First-principles data

Compound & Symmetry & Case & Functional & Remark & Result & experimental value \\
\hline
orthorhombic TiTaO4 & Pnc2, no. 30 & - & HSE06 & doubtful & computed band gap 1.9 eV & - \\
tetragonal KMnF3 & I4/mcm, no. 140 & - & PBEsol & not the ground state & V/N 14 Å3/atom & KMnF3 (Pm-3m): volume = 14.66 Å³/atom (190 K, diffraction) \\
Mn4NiAl5 & P4/mmm & - & LAK & - & magnetic moment per atom 1.1 μB per atom & Ni0.2Mn0.8Al (alloy, Pm-3m): saturation moment per atom = 0.62 μB (4 K, vibrating sample magnetometry) \\
rhombohedral CoPd5 & R32, no. 155 & (0001) biaxial strain, ε = -1% & LDA & - & DOS near E_F (about ±0.2 eV) 1.370 states/eV per atom; spin polarisation of the electronic states near the Fermi level -58.81 %; maximum local spin moment 2.088 μB & - \\
FeIr2Al3 & P4/mmm & - & MS0 & - & DOS near E_F (about ±0.2 eV) 0.229 states/eV per atom; maximum local spin moment 0.000 μB & - \\
orthorhombic Cr2CN & Ama2, no. 40 & - & PET-OMat-S (machine-learned potential) & - & V/N 8 Å3/atom & - \\
In5PAs3Sb & Imm2 & - & r²SCAN+rVV10 & doubtful: the gap is so narrow that the bands may be crossed or inverted & computed smallest valence-to-conduction band gap at the same k-point 0.091 eV & - \\
Be2Zn3S5 & R3m & at 2.5 GPa & HSE06 & - & computed band gap 3.8 eV & - \\
Sc2In2SeS5 & Cm & - & optPBE-vdW & - & electron effective mass m* 0.23 mₑ & - \\
Ti3Ag & Pm-3m & - & r2SCAN & - & DOS near E_F (about ±0.2 eV) 1.712 states/eV per atom; average v_F 1.618 10⁵ m/s & - \\
ZrVCu2Pb4 & P4mm & - & HSE06 & - & DOS near E_F (about ±0.2 eV) 0.408 states/eV per atom; spin polarisation of the electronic states near the Fermi level 12.47 %; maximum local spin moment 3.044 μB & - \\
trigonal Rh2Mg2Sn & P-3m1, no. 164 & - & HSE06 & - & E_form -0.6 eV/atom & - \\
tetragonal Hf3PdNi2 & P4/mmm, no. 123 & - & r2SCAN & - & incompressibility 161 GPa & - \\
tetragonal Sr2Pd4ZnSi3 & P-4m2, no. 115 & - & HSE12s & - & incompressibility 98 GPa & - \\
orthorhombic BaSrRhH5 & Imm2, no. 44 & +1.2% [100] uniaxial strain & r2SCAN & - & electron effective mass m* 0.67 mₑ & - \\
orthorhombic Ti2Pd2GaSb & Ama2, no. 40 & under 2.5 GPa & PBEsol & doubtful & electron effective mass m* 1.03 mₑ & - \\
orthorhombic Nb5Sn & Cmmm, no. 65 & - & HSE06 & - & V/N 18 Å3/atom & - \\
orthorhombic Nb3C2 & Cmcm, no. 63 & - & HISS & - & V/N 12 Å3/atom & - \\
tetragonal Co6SnTeSe & I4mm, no. 107 & ferromagnetic & r2SCAN & doubtful & V/N 15 Å3/atom & - \\
triclinic IBr3 & P-1, no. 2 & under 3 GPa & DD-r²SCANH & - & computed smallest valence-to-conduction band gap at the same k-point 1.872 eV & - \\
CdHgSe2 & P4/mmm & - & MACE-MPA-0 (machine-learned potential) & - & V/N 24 Å3/atom & - \\
monoclinic ordered Hf0.5Zr0.5S0.5Te0.5Se & Pm, no. 6 & (100) biaxial strain, ε = -1.5% & SCAN+rVV10 & - & DOS near E_F (about ±0.2 eV) 0.086 states/eV per atom & - \\
Sc2Rh4PbAl & P4/mmm & - & r2SCAN & - & DOS near E_F (about ±0.2 eV) 0.293 states/eV per atom; Hill shear modulus 78.76 GPa; isotropic Young's modulus in the Voigt–Reuss–Hill (VRH) scheme 204.1 GPa; C11 260.6 GPa; C12 114.3 GPa; C13 129.6 GPa & - \\
orthorhombic MgHf2O5 & Cmcm, no. 63 & - & LDA & doubtful: it includes the strain energy of another functional's geometry & E_form -3.6 eV/atom & - \\